Calculated properties

Task: estimate the PBE+D3(BJ) result for zinc-blende GaAs (F-43m).
Answer: Poisson's ratio (Hill average) 0.252, Vickers hardness (empirical estimate) 6.241 GPa, longitudinal speed of sound in a polycrystal 4.901 km/s, transverse speed of sound in a polycrystal 2.824 km/s and elastic Debye temperature 327.5 K
Experimentally, it has a Poisson's ratio of 0.29 (sphalerite), a Knoop hardness of 750 kgf/mm² (cubic, 298 K), a longitudinal speed of sound of 5150 m/s, or 5.15 km/s, a transverse speed of sound of 3.35 km/s (300 K) and a Debye temperature of 360 K (zinc blende, calorimetric).

Task: estimate the PBEsol result for Li2SO4 (Fddd) (remark: without LO-TO splitting).
Answer: top optical phonon 1119 cm⁻¹
When Li2SO4 (P21/c) is measured, the highest zone-centre phonon is 1194 cm⁻¹ (Raman).

Task: estimate the PW91 result for Mn6InSb (P-6m2) (ferromagnetic order).
Answer: density of states within about 0.2 eV of the Fermi level 0.859 states/eV per atom, spin polarisation near the Fermi level -3.01 % and largest spin moment on one atom 1.727 μB

Q: What does PBEsol give for GaAlO3 (Cm) (biaxial ε∥ = +1.5%, (100) plane)?
A: The lattice constant a is 11.89 Å, the lattice constant b is 3.028 Å, the lattice constant c is 5.808 Å, the density is 4.747 g/cm³, the mean distance to the nearest neighbour is 1.835 Å and the shortest distance from O to its first shell of neighbours is 1.788 Å.

Task: estimate the MACE-MPA-0 (machine-learned potential) result for LaRh3Ga2 (P6/mmm) (biaxial ε∥ = +1%, (0001) plane).
Answer: volume 18.1 Å³ per atom

Task: estimate the non-SCC DFTB (tight binding) result for low cristobalite (SiO2) (-1% strain applied along the [110] axis).
Answer: energy relative to the unstrained cell 0.259 meV/atom and uniaxial stress, positive in tension -0.608 GPa

Q: What does r2SCAN give for 27R-SiC (R3m) (+3% biaxial strain in the (0001) plane, other dimensions held)?
A: The hole mass (harmonic mean over directions) is 0.503 m_e, the energy relative to the unstrained cell is 34.08 meV/atom and the mean in-plane stress, positive in tension is 16.60 GPa.
Experimentally, unstrained SiC (alpha, wurtzite, P63mc) has a hole mass of 1 m_e (300 K).

Task: estimate the PBE+D3(BJ) result for W2Mo2SSe7 (P3m1) (biaxial ε∥ = -2.4%, (0001) plane).
Answer: volume 18.7 Å³ per atom

Task: estimate the PBE result for GaBO2S (Ima2) (strained +1.2% in shear between [010] and [001]) (remark: doubtful).
Answer: hole mass (harmonic mean over directions) 3.450 m_e

Task: estimate the PBE result for Al5PAs2Sb2 (Cm).
Answer: theoretical band gap 1.00 eV

Task: estimate the PET-OMat-S (machine-learned potential) result for Cd2HgS2Se (P3m1).
Answer: energy of formation -0.47 eV per atom

Q: What does PBE+D3(BJ) give for InS (C2/m)?
A: The lowest optical phonon at the zone centre (negative if imaginary) is 54.24 cm⁻¹.

Q: What does PBE+D3(BJ) give for TiMoS2Se2 (P3m1) (lattice fixed to that of WMoS2Se2)?
A: The density of states within about 0.4 eV of the Fermi level is 0.311 states/eV per atom.

Q: What does PBE give for CsBrF (I4/mmm) (biaxial ε∥ = -0.75%, (001) plane)?
A: The hole mass (harmonic mean over directions) is 2.808 m_e, the energy relative to the unstrained cell is 0.438 meV/atom and the mean in-plane stress, positive in tension is -0.319 GPa.

Q: What does rigid-ion Morse (force field) give for Ba2SrTi3O9 (Pmm2) (remark: doubtful)?
A: The volume is 12.6 Å³ per atom.

Task: estimate the PBE result for HfSiTe (P4/nmm) (remark: doubtful: it includes the strain energy of another functional's geometry).
Answer: energy of formation -0.69 eV per atom